DFT (LDA) run on Ni8SiGe3 [P-6m2], at 12 GPa finished: density of states within about 0.4 eV of the Fermi level = 0.521 states/eV per atom
PET-MAD-S 1.6 (machine-learned potential) run on Ga2AlNSb2 [I-4m2], -2% (110) biaxial strain finished: energy relative to the unstrained cell = 5.715 meV/atom, mean in-plane stress, positive in tension = -2.089 GPa
DFT-PBEsol run on V2N (vanadium nitride) [I4_1/amd] finished: volume = 10 Å³ per atom
PW91 run on simple cubic Ge [Pm-3m] (remark: doubtful) finished: mean Fermi velocity = 13.88 10⁵ m/s
DFT-PBE run on ZrHfO4 [P-4m2], +2% biaxial strain in the (001) plane, other dimensions held finished: mean distance to the nearest neighbour = 2.089 Å, shortest distance from Hf to its first shell of neighbours = 2.084 Å, longest distance from Hf to its first shell of neighbours = 2.084 Å
DFT-r2SCAN run on FeNbSe4 (iron niobium selenide) [Cm], -1% (100) biaxial strain finished: density of states at the Fermi level = 0.242 states/eV per atom
DFT-PBEsol run on W2MoSi6 [C222], +1.2% biaxial strain in the (100) plane finished: longest distance from Si to its first shell of neighbours = 2.704 Å, strain normal to the (100) plane = -0.578 %
PBE+D3(BJ) run on ReSTe [R3m], P = 6 GPa finished: computed band gap = 0.0 eV
DFT-r2SCAN run on TaMo3S8, sheet finished: mean distance to the nearest neighbour = 2.412 Å, height between the outermost atoms = 3.109 Å, lattice constant a = 3.237 Å, lattice constant b = 11.21 Å, mean distance from the S site to its 3 nearest neighbours = 2.421 Å
DFT-PBEsol run on ordered Hf0.5Ti1.5N [Amm2], uniaxial [010] strain of -0.5% finished: longest distance from N to its first shell of neighbours = 2.196 Å, mean transverse strain = 0.098 %
DFT-PBEsol run on Na5Cd2As3 (sodium cadmium arsenide) [I4/mmm] finished: volume = 23 Å³ per atom
DFT-PBEsol run on LaYO3 (lanthanum yttrium oxide) [P3m1], uniaxial [0001] strain of +1% finished: mean electron effective mass = 1.89 electron masses
DFT-r2SCAN run on Si2N2O [Cmc2_1] finished: mean electron effective mass = 0.46 electron masses
DFT-r2SCAN run on GeSi2 [P3m1], on the lattice of SnSi2 finished: mean distance to the nearest neighbour = 2.508 Å, mean distance from the Ge site to its 4 nearest neighbours = 2.532 Å
DFT-PBEsol run on Na6CS [Pmmm], P = 4.5 GPa finished: density of states within about 0.2 eV of the Fermi level = 0.294 states/eV per atom
DFT-r2SCAN run on wurtzite CdS [P6_3mc], +6.75% shear, axes [0001] and [1-100] (remark: without LO-TO splitting) finished: highest zone-center phonon frequency = 296 cm⁻¹ [expt.: CdS (F-43m): highest zone-centre phonon 246 cm⁻¹ (film, 4.1 nm, 100 K, in situ resonant Raman)]
DFT-r2SCAN run on Mn3BN3 [P4/mmm], same cell size and shape as Zn3BN3 finished: density of states within about 0.2 eV of the Fermi level = 0.336 states/eV per atom, spin polarisation near the Fermi level = 33.02 %, largest spin moment on one atom = 3.783 μB
DFT (LDA) run on Ge2Ga2S5 [P-3m1] (remark: doubtful: it includes the strain energy of another functional's geometry) finished: formation energy = -0.5 eV per atom
MACE-MPA-0 (machine-learned potential) run on LuSc2N3 [Immm], +0.8% uniaxial strain along [001] finished: energy relative to the unstrained cell = 0.914 meV/atom, uniaxial stress, positive in tension = 3.007 GPa
DFT-PBE run on TiReSi (titanium rhenium silicide) [P-62m], uniaxial [0001] strain of +2% finished: volume = 15 Å³ per atom
DFT-PBE run on TiNbCr2C2 (titanium niobium chromium carbide) [P4mm] finished: density of states within about 0.2 eV of the Fermi level = 0.418 states/eV per atom
PBE+D3(BJ) run on ordered W0.5Mo0.5Se1.75Te0.25 [P3m1] finished: volume = 20 Å³ per atom
DFT-PBE run on PdFe [R-3m] finished: volume = 14 Å³ per atom
SevenNet-l3i5 (machine-learned potential) run on ZrVN2 (zirconium vanadium nitride) [P-3m1] finished: lowest optical phonon at the zone centre (negative if imaginary) = 132.8 cm⁻¹
GFN1-xTB (tight binding) run on ordered Si0.5Ge0.125Sn0.375 [P2], +0.75% shear, axes [001] and [010] finished: energy relative to the unstrained cell = 0.069 meV/atom, shear stress = 0.121 GPa
GW (G0W0@PBEsol) run on InAlN2 [P3m1], +0.5% biaxial strain in the (0001) plane finished: computed smallest direct gap = 1.946 eV [expt.: Al0.5In0.5N (alloy, wurtzite, P63mc): optical gap 2.56 eV (film, sputtered on sapphire, degenerate n-type 10^20-10^21 cm-3, Burstein-Moss shifted)]
MACE-MPA-0+D3(BJ) (machine-learned potential) run on HfZr2SnO8 (hafnium zirconium tin oxide) [C222] finished: volume = 14 Å³ per atom
r²SCAN+D3(BJ) run on Se [P3_121], -2% (0001) biaxial strain (remark: doubtful: it relaxed to a cell whose proportions differ from the given one's by over 8%) finished: energy relative to the unstrained cell = 2.033 meV/atom, mean in-plane stress, positive in tension = -0.453 GPa
DFT (LDA) run on ordered NaTa0.5Nb0.5O3 [R3] finished: density = 5.991 g/cm³, mean distance to the nearest neighbour = 2.002 Å, lattice constant a = 5.428 Å, lattice constant c = 13.55 Å, mean distance from the Na site to its 6 nearest neighbours = 2.441 Å
PBE+D3 run on Ga3AlO6 [Cm] finished: computed band gap = 2.5 eV [expt.: Al0.5Ga1.5O3 (alloy, monoclinic beta, C2/m): band gap 5.15 eV (film, XPS energy loss onset)]
DFT-PBE run on ordered HgS0.5Se0.25Te0.25 [P3m1] finished: shear modulus (Hill average) = 13.10 GPa, Young's modulus (Hill average) = 35.62 GPa, elastic constant C11 = 59.83 GPa, elastic constant C12 = 35.83 GPa, elastic constant C13 = 29.03 GPa, elastic constant C33 = 73.02 GPa
optB88-vdW run on ordered Hf0.25Ti0.75O2 [Cmmm], biaxially strained by +3% in the (100) plane, cell otherwise fixed finished: hole mass (harmonic mean over directions) = 2.551 m_e